{"formula": "Ba3SrH6N2Se12", "sg": "P-6", "xc": "SCAN", "remark": "doubtful: it includes the strain energy of another functional's geometry", "formation energy from the elements [eV atom⁻¹]": -0.60}
{"formula": "NaBi", "sg": "P4/mmm", "case": "(110) surface, 12.0 Å film", "xc": "PBE+D3", "average DOS within approximately ±0.2 eV of the Fermi level [states/eV per atom]": 0.529}
{"formula": "CaPbZr2O6", "sg": "Pmm2", "xc": "PBEsol", "maximum zone-centre phonon frequency ω_max of the modelled cell [1/cm]": 752.5}
{"formula": "MgZnO2", "sg": "P-4m2", "xc": "PBE", "volume per atom [Å^3/atom]": 12.3}
{"formula": "Ge3Si3N8", "sg": "Pm", "case": "Sb replacing Ge (site 3 of 3), 1 of 6 replaced", "xc": "PBEsol", "energy of substitution [eV]": 4.24}
{"formula": "ThB6 (311) surface", "sg": "Pm-3m", "case": "6.2 Å thick", "xc": "r2SCAN", "average DOS within approximately ±0.2 eV of the Fermi level [states/eV per atom]": 0.281}
{"formula": "AgAl", "sg": "P-6m2", "xc": "PBE+D3", "calculated band gap [eV]": 0.00}
{"formula": "MoReS2Se2", "sg": "Cm", "xc": "PBE+D3(BJ)", "unit cell dimension a [Å]": 12.55, "unit-cell edge length b [Å]": 3.170, "lattice parameter c [Å]": 5.553, "theoretical density [g cm⁻³]": 7.670, "average nearest-neighbor distance ⟨d_NN⟩ [Å]": 2.426, "conventional-cell β [deg]": 98.63}
{"formula": "Pb4TeSe3", "case": "sheet", "xc": "GFN1-xTB (tight binding)", "remark": "doubtful: the cell and its end members may not have kept one structure", "alloy formation energy referenced to the corresponding PbSe and PbTe sheets [meV per atom]": 32.64}
{"formula": "zinc blende CdSe (110) surface", "sg": "F-43m", "case": "4.3 Å thick", "xc": "GLLB-SC", "calculated minimum direct band gap [eV]": 3.383, "measured": "bulk CdSe (sphalerite, F-43m): band gap 1.7 eV (300 K, direct)"}
{"formula": "PtPdGeSi (010) surface", "sg": "P21/m", "case": "5.4 Å thick", "xc": "RPBE", "electron work function [eV]": 4.43}
{"formula": "Sr2NbTiO6", "sg": "P4/mmm", "case": "neutral O monovacancy (next to 2 Nb), 30-atom host supercell, chemical potentials taken from the elemental phases", "xc": "LDA", "remark": "doubtful: it includes the strain energy of another functional's geometry", "formation energy E_f [eV]": 7.08}
{"formula": "GaAl2P3 (100) surface", "sg": "I-4m2", "case": "5.8 Å thick", "xc": "LDA", "IP [eV]": 5.60}
{"formula": "roquesite (CuInS2)", "case": "(110) facet, 7.8 Å thick", "xc": "SCAN", "calculated minimum direct band gap [eV]": 0.941, "measured": "bulk CuInS2 (chalcopyrite, I-42d): band gap 1.55 eV (single crystal, optical absorption)"}
{"formula": "Li2TaSbO6", "sg": "R3", "case": "Ti replacing Ta, 1 of 4 replaced", "xc": "PBEsol", "total spin magnetic moment of the cell [μ_B]": 0.999, "largest single-site spin moment (m_max) [μ_B]": 0.139}
{"formula": "Ni3Cu2Ag3Sn4", "sg": "P2/m", "xc": "MACE-MPA-0 (machine-learned potential)", "G_H [GPa]": 17.29, "polycrystalline Young's modulus (Hill) [GPa]": 47.75, "maximum zone-centre phonon frequency ω_max of the modelled cell [1/cm]": 219.1, "isotropic Poisson ratio (VRH)": 0.381, "aggregate compressional wave velocity V_P [km/s]": 3.245, "transverse wave speed c_T in a polycrystalline solid [km/s]": 1.422}